Q: What does DFT-HSE06 give for the (100) surface of ZrInAl2 (I-4m2) (6.0 Å film)?
A: The theoretical E_gap is 0.00 eV.

In the lab, bulk BaZnOS (Cmcm) shows an optical gap of 3.9 eV (give or take 0.3, at an unstated temperature, by diffuse-reflectance spectroscopy).
Q: What does HSEsol give for the barium zinc oxysulfide(100) surface (Pca21) (9.4 Å thin film) (remark: doubtful: differences from other cells or methods may come from unequal k-meshes, smearings or other settings)?
A: The theoretical E_gap is 3.19 eV.

Task: estimate the N12-SX result for the IrKSe2(11-20) surface (R-3m) (7.7 Å thin film).
Answer: theoretical E_gap 1.20 eV

Q: What does DFT-r2SCAN give for the NiIr3(110) surface (Pmmm) (4.4 Å thin film)?
A: The theoretical E_gap is 0.00 eV.

Task: estimate the SOGGA result for the (001) surface of CaCu4P2 (P42/mnm) (9.4 Å film).
Answer: theoretical E_gap 0.00 eV

Task: estimate the SCAN+rVV10 result for the In2Hg2Sr(100) surface (I4/mmm) (4.6 Å thin film).
Answer: theoretical E_gap 0.00 eV

Task: estimate the vdW-DF-cx result for ordered Hf0.5Ti0.5VSe4 (C2/m).
Answer: theoretical E_gap 0.00 eV

Task: estimate the DFT-PBEsol result for PdSr2Ba6 (Fm-3m).
Answer: theoretical E_gap 0.00 eV